tetragonal Bi$_{3}$O$_{2}$S$_{3}$ (space group I4/mmm) by HSE06 hybrid DFT => calculated E$_{gap}$ 0.84 eV
cubic Fe$_{3}$Si (space group Pm$\bar{3}$m) by r2SCAN meta-GGA => volume 11.6 Å³ per atom [experiment: Fe3Si (Fm-3m): volume 11.24 Å³/atom (diffraction)]
PbBi6O12 (space group R-3) by r2SCAN meta-GGA (remark: the magnetic order is undecided) => net spin moment 0.10 Bohr magnetons per atom
NaLi2Bi (space group Fm-3m) by HSE06 hybrid DFT => calculated E$_{gap}$ 0.85 eV
chalcopyrite AlCuS$_{2}$, temperature: 300, mass of: Cu, mass: 27.0 by Boltzmann equation in the hybrid HSE06, with Cu's mass set to 27 => κ$_{C}$/(κ$_{P}$ + κ$_{C}$) at T = 300 K (phonon BTE, HSE06, mass substitution on one element) 1.84 %, HSE06-BTE ratio of four-phonon to total scattering for heat-conducting modes at T = 300 K, with the mass of one atomic species altered 13.6 %, phonon mean free path at 50% cumulative lattice thermal conductivity at 300 K (BTE, HSE06, one element's mass changed) 156.0 nm, a-axis phonon thermal conductivity κ$_{ph}$ at T = 300 K from HSE06 Boltzmann transport with one element's mass artificially changed 10.80 W/m·K, lattice thermal conductivity along the b axis at 300 K from the Boltzmann transport equation in HSE06 with the atomic mass of one element changed 10.80 W/m·K, κ$_{lat}$,c (300 K, BTE, HSE06, mass substitution on one element) 11.62 W/m·K
perovskite TiYO$_{3}$ by r2SCAN+U => density 5.28 g/cm^3, decomposition energy (negative if stable) -42 meV per atom
alpha-CuI$_{2}$O$_{6}$ by Boltzmann equation in the hybrid HSE06 (remark: without scattering by spins) => ratio of κ$_{L}$ along the most conductive direction to that along the least conductive at 300 K (Boltzmann transport, HSE06) 1.87, smallest principal value of the HSE06 BTE lattice thermal conductivity tensor at 300 K 0.95 W/m·K, direction-averaged lattice thermal conductivity κ$_{lat}$ at 300 K from the HSE06 phonon BTE 1.28 W/m·K
cubic SnBaO$_{3}$, start: r²SCAN by GW (G0W0 from r2SCAN) => calculated E$_{gap}$ 2.97 eV [experiment: band gap 3.1 eV (perovskite)]